Simulation summary

We ran HISS on AsCZr2 in P63/mmc, hexagonal and found that its calculated band-gap energy is 0.00 eV.

When AgAl4AuCa6 in I4/mmm, tetragonal (constrained to the Ca6AgAuIn4 lattice) is calculated with PBEsol, the calculated band-gap energy is 0.00 eV.

When As2Ga2InSb in Cm, monoclinic is calculated with HSE06, the calculated band-gap energy is 0.59 eV.

When AgCaCuSi2 in I-4m2, tetragonal is calculated with HSE06, the calculated band-gap energy is 0.00 eV.

When CsRbLi2HfSe4 in P2 is calculated with B3LYP+SOC, the calculated band-gap energy is 3.95 eV.

We ran HSE06 on AlAsGa2InSb3 in P1, triclinic and found that its calculated band-gap energy is 0.92 eV.

We ran MS2 on CdS2Sn in P63mc, hexagonal and found that its calculated band-gap energy is 0.94 eV.

When MgPb3S2Se2 in R3m, rhombohedral is calculated with HSE06, the calculated band-gap energy is 0.77 eV.

When Ge2Pb3Si4Sn3 in Cm, monoclinic is calculated with LDA, the calculated band-gap energy is 0.00 eV.

We ran r2SCAN on MgSe2Te3Zn4 in R3m, rhombohedral (uniaxial [1-100] strain of +2%, laterally clamped) and found that its calculated band-gap energy is 1.05 eV.

When BIr4Mg2Sc2 in I4/mmm, tetragonal is calculated with HSE06, the calculated band-gap energy is 0.00 eV.

We ran HSEsol on AgF4Sr in I4/mcm, tetragonal and found that its calculated band-gap energy is 0.00 eV.

When Br6CsFr2K3 in C2/m, monoclinic is calculated with DD-RSH-CAM+SOC, the calculated band-gap energy is 7.07 eV.

We ran r2SCAN on CuO3Sr2 in Immm, orthorhombic (+2.4% biaxial strain in (001), no Poisson relaxation) and found that its calculated band-gap energy is 0.00 eV. Measurements on unstrained CuO3Sr2 (Immm) find an optical gap of 1.5 eV (roughly, the absorption edge, at an unstated temperature).

We ran rev-vdW-DF2 on Rh3Sn in P63/mmc, hexagonal and found that its calculated band-gap energy is 0.00 eV.

When ordered Sn0.5Ge0.5O2 in P-421m, tetragonal is calculated with PBEsol, the calculated band-gap energy is 0.98 eV.

We ran AM05 on Sr2Ge in Fm-3m (-1% uniaxial strain along [111]) and found that its calculated band-gap energy is 0.48 eV.

When fluorite-type BaBr2 in Fm-3m is calculated with MS-B86bl, the calculated band-gap energy is 5.37 eV.

When CdSe6Zn5 in P-4m2, tetragonal is calculated with evGW0@r2SCAN, the calculated band-gap energy is 2.44 eV. In experiments on CdSe6Zn5 (alloy, F-43m), the band gap is 2.43 eV (295 K, free-exciton photoluminescence).

When cubic Li3Sb is calculated with HSE06, the calculated band-gap energy is 1.20 eV. As measured, Li3Sb (Fm-3m) has a band gap of 1.25 eV (β).

We ran M11 on At2Br3Cl3IRb3 in Cm, monoclinic and found that its calculated band-gap energy is 7.49 eV.

We ran r2SCAN on BiInO2 in R-3m, rhombohedral and found that its calculated band-gap energy is 0.00 eV.

When F6NiZr in R-3, rhombohedral is calculated with HSE06, the calculated band-gap energy is 6.37 eV.

When DyMn2GeSi in I4mm (on the lattice of LaMn2GeSi) is calculated with PBEsol+DMFT (remark: 4f levels left out), the calculated band-gap energy is 0.00 eV.